* Sc2ZnSe4 spinel: DFT (r2SCAN) Zn 3d orbital occupancy per atom 10, Zn 3d-band center vs. VBM (occupied states) -6.74 eV, Sc 3d orbital occupancy per atom 1.6, Se 4p orbital occupancy per atom 4.9, Se 4p-band center vs. VBM (occupied states) -2.31 eV
* monoclinic Zn7Mg4: DFT (r2SCAN) V/N 16.3 Å³/atom; vs measured: volume 17.24 Å³/atom (diffraction)
* Rb3Ac2PaS6 (C2/m): hybrid DFT (HSE06) theoretical band gap Eg 0.00 eV
* CuPt6Rh (C2/m): DFT (r2SCAN) formation energy -0.06 eV atom⁻¹
* FeLa3SrLiO8 (Amm2): r²SCAN+U net magnetic moment μ 0.00 Bohr magnetons per atom
* TiNi3 (P63/mmc): DFT (r2SCAN) imaginary dielectric function ε2 (interband only) at 3 eV 25, imaginary dielectric function ε2 (interband only) at 5 eV 8.7
* RuW3Ta6 (P21/m): DFT (r2SCAN) average atomic basin volume of tantalum from Bader analysis 15.2 Å^3, average atomic basin volume of tungsten from Bader analysis 19.0 Å^3, average atomic basin volume of ruthenium from Bader analysis 19.3 Å^3
* Bi2SnCa2 (P63/mmc): r²SCAN+rVV10 CIELAB lightness L* 75, a* (CIELAB colour) 5, CIE b* 1, C*ab 5
* Bi2PtTe (R-3m): r²SCAN+rVV10 ρ × λ (worst axis) 10.7 ×10⁻¹⁶ Ω m²
* Ga3Au8 (Cmmm): DFT (r2SCAN) Au–Ga nearest-neighbor distance 2.58 Å
* Al2CuPt2CrTi2 (P-4m2): DFT (r2SCAN) formation energy -0.70 eV atom⁻¹
* Sn2AgLa2 (P4/mbm): DFT (r2SCAN) mean imaginary part of the interband dielectric function from 800 to 2500 nm 20
* AlCdCuTe3 (Cm): r²SCAN+rVV10 compression modulus 52 GPa
* Hf2Pd3Au4 (C2/m): DFT (r2SCAN) V/N 16.9 Å³/atom
* Ca2LaAu6 (P6/mmm): DFT (r2SCAN) compression modulus 71 GPa
* ZrRb2As2 (Ibam): DFT (r2SCAN) band gap Eg neglecting spin-orbit coupling (r2SCAN) 0.94 eV
* Ga4Sr3Ge4 (C2/m): DFT (r2SCAN) formation energy -0.49 eV atom⁻¹
* In2Rh2Mg (P4/mbm): DFT (r2SCAN) imaginary dielectric function ε2 (interband only) at 3 eV 11, imaginary dielectric function ε2 (interband only) at 5 eV 7.9
* WYCa2O6 (P21/c): r²SCAN+U Js 0.090 T
* Bi4GaCa2 (I4/mmm): r²SCAN+rVV10 occupied Bi 6p band center relative to the Fermi level -2.46 eV
* Nb6Ru2Al (C2/m): DFT (r2SCAN) unscreened plasma frequency 4.13 eV, √⟨v_F²⟩ 4.39 ×10⁵ m/s, bulk resistivity × electron mean free path 13.5 ×10⁻¹⁶ Ω m², minimum plasma energy ħω_p 3.29 eV, Drude plasma energy (maximum over directions) 4.91 eV, best-axis ρλ 9.58 ×10⁻¹⁶ Ω m²
* La4AcN5 (Immm): DFT (r2SCAN) EFG tensor eigenvalue Vzz for Ac 16.8 ×10²¹ V/m², actinium electric field gradient (EFG) asymmetry parameter 0.68
* AuAgBa4I2 (P2/m): r²SCAN+rVV10 Ba 5p orbital occupancy per atom 6.0, occupied Ba 5p band center relative to the Fermi level -14.64 eV, Ag 4d orbital occupancy per atom 9.9, occupied Ag 4d band center relative to the Fermi level -5.26 eV, Au 5d orbital occupancy per atom 9.8, occupied Au 5d band center relative to the Fermi level -4.85 eV
* InPt4Ca2Si3 (P-4m2): DFT (r2SCAN) elastic modulus c11 170 GPa, elastic modulus c12 80.9 GPa, elastic modulus c13 120 GPa, elastic modulus c33 196 GPa, elastic modulus c44 44.6 GPa, elastic modulus c66 12.2 GPa